CrO2Cl2 (space group P21), at 0.5 gigapascals by HSE06+D3 -> calculated minimum direct band gap 3.629 eV
Ir2AgZn5 (space group I4/mmm), uniaxial ε_[100] = +1%, ε⊥ = 0 by r²SCAN -> average nearest-neighbor distance 2.695 Å, shortest Ir nearest-neighbour distance 2.695 Å, maximum distance from Ir to its first-shell neighbors 2.783 Å
Cu3TaS3Te (space group R3m), ε_[1-100] = +1%, uniaxial by r²SCAN -> hole effective mass mh* harmonically averaged over directions 0.635 mₑ, strain energy Es 0.340 meV per atom, uniaxial stress σ (positive in tension) 0.592 GPa
PtCd3 (space group I4/mmm) by r²SCAN+SOC -> volume per atom 18.4 Å3/atom
HfS2 (space group P-3m1), on the lattice of HfSe2 by HSE -> calculated energy band gap 2.27 eV; vs measured: HfS2 (P-3m1): band gap = 2.06 eV (an indirect gap, at 20 K, by optical transmittance and thermoreflectance, on a single crystal)
Rb2K2Zn2SiGe (space group Cm) by HSE12s -> calculated energy band gap 0.72 eV
ZrTiIr6 (space group Fm-3m) by PBEsol+DMFT -> largest persistent d-electron local moment in the paramagnet 0.042 μB, max. instantaneous d moment 1.561 μB, m*/m_band 1.009
W4S3Se5 (space group Pm), (001)-plane biaxial strain: -1.6% by MS2 -> hole effective mass mh* harmonically averaged over directions 0.883 mₑ
In4Al3NAs6 (space group R3m), (0001)-plane biaxial strain: +4.5% by GAM -> volume per atom 27.6 Å3/atom
In2Al2STe3 (space group P3m1), (0001)-plane biaxial strain: +2% by DFT-LDA -> electron effective mass m* 0.15 mₑ
Ag2HgSiS4 (space group Pmn21), (001)-plane biaxial strain: -1.5% by r²SCAN -> median optical transition energy 5.584 eV, strain energy Es 2.711 meV per atom, ⟨σ∥⟩ (tension positive) -1.230 GPa
SbNO2F6 (space group Cmmm) by rev-vdW-DF2 -> optical reflectivity at a wavelength of 589 nm 5.743 %, optical constant n at 589 nm 1.630, 589 nm extinction coefficient 0.000, optical constant n at 193 nm 1.868, 193 nm extinction coefficient 0.310
CdNb2O6 (space group C2/m), (001)-plane biaxial strain: -2.4% by DSH -> calculated energy band gap 5.97 eV
Ba3SSe2 (space group Immm) by r²SCAN -> hole effective mass mh* harmonically averaged over directions 0.565 mₑ
MgMo5Se8 (space group F-43m) by AM05 -> E_form -0.27 eV/atom
L12 Fe3Ga (space group Pm-3m), uniaxial ε_[111] = +1.5%, ε⊥ = 0 by MACE-MPA-0 (machine-learned potential) -> strain energy Es 2.219 meV per atom, uniaxial stress σ (positive in tension) 3.797 GPa
Cr2TiTe2Se2 (space group Cm), ε_[100] = -1.5%, uniaxial by GGA-PBEsol -> electronic DOS in a window of about ±0.2 eV centered on the Fermi energy 0.618 states/eV per atom, spin polarisation near the Fermi level 36.27 %, maximum local spin moment 3.148 μB, strain energy Es 1.233 meV per atom, uniaxial stress σ (positive in tension) -1.229 GPa
Al5P2As3 (space group I-4m2) by mBJ -> E_onset (α = 10 μm⁻¹) 3.727 eV, optical reflectivity at a wavelength of 589 nm 24.31 %, optical constant n at 589 nm 2.945, 589 nm extinction coefficient 0.000, optical constant n at 193 nm 1.581, 193 nm extinction coefficient 2.884
LiScO2 (space group R-3m) by HSE -> calculated minimum direct band gap 5.418 eV, hole effective mass mh* harmonically averaged over directions 1.106 mₑ
Ti2Mo8AlNi (space group P-1) by r²SCAN -> maximum distance from Al to its first-shell neighbors 3.186 Å
Hf4TiS4Se6 (space group P3m1) by DFT-LDA (remark: doubtful: it includes the strain energy of another functional's geometry) -> E_form -1.42 eV/atom
MoAu5 (space group Cmmm) by r²SCAN (remark: not the ground state) -> electronic DOS in a window of about ±0.2 eV centered on the Fermi energy 0.489 states/eV per atom, spin polarisation near the Fermi level 8.64 %, maximum local spin moment 2.523 μB
Co2B (space group I4/mcm), +0.5% uniaxial strain along [110] by HSE -> calculated energy band gap 0.00 eV; vs measured: unstrained Co2B (I4/mcm): band gap = 0 eV (a metal, no gap)
CsMg2Cd2As3 (space group P-4m2) by HSE -> calculated energy band gap 1.45 eV